Q: What does MACE-MPA-0 (machine-learned potential) give for cubic Sc2Ti2O7 (space group Fd-3m)?
A: The mean atomic volume is 10.9 A^3/atom.

Task: estimate the PBEsol result for orthorhombic Ta2CS (space group Amm2) ((001)-plane biaxial strain: +1.6%).
Answer: longest C bond length in the first coordination shell 2.297 Å and out-of-plane strain normal to (001) -1.771 %

Q: What does SevenNet-0 (machine-learned potential) give for hexagonal Ni4GeSi (space group P-6m2)?
A: The mean atomic volume is 11.4 A^3/atom.

Task: estimate the LDA result for tetragonal BaSrZr2O6 (space group P4/mmm) (under 12 GPa pressure).
Answer: average electron effective mass 0.45 m_e

Q: What does PBEsol+D3 give for Al2SeS (space group P63mc)?
A: The mean atomic volume is 22.7 A^3/atom.

Task: estimate the PBE result for monoclinic AlW3 (space group P2/m).
Answer: electronic density of states near the Fermi level (within about 0.2 eV) 0.645 states/eV per atom and average Fermi velocity 3.955 10⁵ m/s

Q: What does MACE-MPA-0 (machine-learned potential) give for HfZrSe2Te2 (space group P2/m) (remark: doubtful: it relaxed to a cell whose proportions differ from the given one's by over 8%)?
A: The Voigt–Reuss–Hill shear modulus is 8.31 GPa, the E_VRH is 19.46 GPa, the Poisson's ratio (Hill) is 0.171, the isotropic aggregate VP is 1.915 km s⁻¹, the aggregate shear-wave velocity VS is 1.206 km s⁻¹ and the Debye temperature derived from elastic moduli is 123.1 K.

Q: What does GFN1-xTB (tight binding) give for SiSn (space group P3m1) (-0.5% biaxial strain in the (0001) plane)?
A: The E(ε) − E(0) is 0.408 meV per atom and the average in-plane normal stress (+ tensile, − compressive) is -0.381 GPa.

Q: What does r²SCAN give for Tl3NiF6 (space group Fm-3m)?
A: The net spin moment is 0.10 μ_B/atom.

In the lab, unstrained Si3N4 (P31c) shows a volume of 10.49 Å³/atom (diffraction).
Q: What does PET-MAD-S 1.6 (machine-learned potential) give for alpha-Si3N4 (space group P31c) (uniaxial strain ε = -1% along [0001])?
A: The mean atomic volume is 10.4 A^3/atom.

Task: estimate the rev-vdW-DF2 result for cubic Mo4GaS8 (remark: doubtful).
Answer: electronic density of states near the Fermi level (within about 0.4 eV) 0.367 states/eV per atom and spin polarisation near the Fermi level -19.69 %

Task: estimate the r²SCAN result for rhombohedral HfTi2V2N5 (space group R-3m) (uniaxially strained by +1.6% along [0001], zero transverse strain).
Answer: mean nearest-neighbour (NN) spacing 2.124 Å, minimum distance from Hf to its nearest neighbors 2.187 Å and longest Hf bond length in the first coordination shell 2.187 Å